Calculated properties

CaI2 (Pnnm) (-0.8% uniaxial strain along [010]) was studied in GGA-PBEsol, where its volume equals 40 Å³ per atom.

Within GGA-PBE, rock-salt SiC is found to have an energy of formation of 0.5 eV per atom. In experiments on SiC (cubic, beta, F-43m), the formation enthalpy is -65.3 kJ/mol (298.15 K).

Within MACE-MPA-0 (machine-learned potential), ordered Hf0.25Zr0.5Ti0.25O2 (No. 6) ((010)-plane biaxial strain: -1.5%, cell clamped out of plane) is found to have an energy relative to the unstrained cell of 5.834 meV/atom and a mean in-plane stress, positive in tension of -5.472 GPa.

Nb5Si3 (P63/mcm) (-3% biaxial strain in the (11-20) plane) was studied in PET-MAD-S 1.6 (machine-learned potential), where its energy relative to the unstrained cell equals 31.61 meV/atom and its mean in-plane stress, positive in tension equals -11.04 GPa.

Within LDA, ZnSnN2 (P-6m2) is found to have a volume of 14 Å³ per atom.

Pr3ZnC (No. 221) was studied in SevenNet-l3i5 (machine-learned potential), where its bulk modulus equals 73 GPa.

Within PBE+U, MnFeIr2O6 (No. 12) is found to have a lattice constant a of 10.79 Å, a lattice constant b of 6.091 Å, a lattice constant c of 3.873 Å and a β of the conventional cell of 108.7 °.

Within GGA-PBEsol, Sc3In2N5 (C2/m) (+1% uniaxial strain along [001]) is found to have an energy relative to the unstrained cell of 1.132 meV/atom and a uniaxial stress, positive in tension of 3.330 GPa.

NaAgSe (No. 47) (external pressure of 15 GPa) was studied in PET-MAD-S 1.6 (machine-learned potential), where its volume equals 22 Å³ per atom.

Within GFN1-xTB (tight binding), InGaAlAs3 (No. 156) is found to have a volume of 24 Å³ per atom.

Within GGA-PBE, klockmannite CuSe (biaxial ε∥ = +1.5%, (0001) plane) is found to have a volume of 21 Å³ per atom. In the lab, unstrained CuSe (P63/mmc) shows a volume of 19.31 Å³/atom (diffraction).

RuIn3 (No. 136) (uniaxial [001] strain of +1.5%) was studied in r²SCAN, where its lattice constant a equals 6.999 Å, its lattice constant c equals 7.416 Å, its density equals 8.145 g/cm³, its mean distance to the nearest neighbour equals 2.672 Å, its shortest distance from In to its first shell of neighbours equals 2.643 Å and its longest distance from In to its first shell of neighbours equals 2.798 Å. Experimentally, unstrained RuIn3 (P42/mnm) has a = 6.995, c = 7.236 Å (powder X-ray diffraction).